Computed values

| Crystal | Symmetry | System | Functional | Calculated VBM–CBM gap [eV] | observed |
|---|---|---|---|---|---|
| UWB4 | Cmmm | - | DFT-HSE06 | 0.00 | - |
| Ca2PbBr6 | C2/m | - | HSE06+D3 | 4.36 | - |
| MgCdZn2Te4 | P3m1 | - | DFT-HSE06 | 2.00 | - |
| Y5PtZn4 (110) surface | P4/mmm | 10.0 Å thick | BEEF-vdW | 0.00 | - |
| YRh2B2C (100) surface | I4/mmm | 3.7 Å thick | rev-vdW-DF2 | 0.00 | - |
| Hf3NbN4 (11-20) surface | R-3m | 4.7 Å thick | optPBE-vdW | 0.00 | - |
| LaYFe2CSi2 | Cm | - | DFT-PBEsol | 0.00 | - |
| Ru4RhNi (11-20) surface | P3m1 | 6.7 Å thick | DFT-r2SCAN | 0.00 | - |
| In3NP2 (010) surface | Imm2 | 11.9 Å thick | DFT-HSE06 | 0.71 | - |
| A-type samarium(III) oxide | - | - | PBEsol+SOC | 0.00 | Sm2O3 (phase not stated): band gap = 5.0 eV |
| Ta5W4Al | P4/mmm | (110) surface, 9.2 Å film | HSE12s | 0.00 | - |
| Zn2ZrF8 (001) surface | C2/m | 12.8 Å thick | optB86b-vdW | 4.76 | - |
| SrCuSb | P63/mmc | - | DFT-HSE06 | 0.42 | - |
| molybdenum ditelluride | P-6m2 | nanosheet, 1 layer thick | DFT-HSE06 | 1.48 | MoTe2 (1H hexagonal monolayer, P63/mmc): band gap = 1.9 eV (monolayer, film, 9 K, scanning tunneling spectroscopy) |
| magnesium cyanamide (10-10) surface | R-3m | 7.5 Å thick | DFT-HSE06 | 0.84 | - |
| Mg6SSe5 | C2/m | - | RS-DDH | 2.92 | - |
| Y3AuZn2 | P4/mmm | - | r2SCAN-L | 0.00 | - |
| La2PdZn | P21/m | - | DFT-HSE06 | 0.00 | - |
| PtIn5 (110) surface | I4/mcm | 3.5 Å thick | DFT-HSE06 | 0.00 | - |
| Ti5Nb | Amm2 | - | r2SCAN+SOC | 0.00 | - |
| In4P3Sb | R3m | - | DFT-HSE06 | 0.00 | - |
| Sr2PdAg | Fm-3m | (110) surface, 5.3 Å film | HISS | 0.00 | - |
| La3RhAl3Sn2 (10-10) surface | P-62m | 12.9 Å thick | DFT-HSE06 | 0.00 | - |
| La3CBi | Pm-3m | - | DFT-HSE06 | 0.00 | - |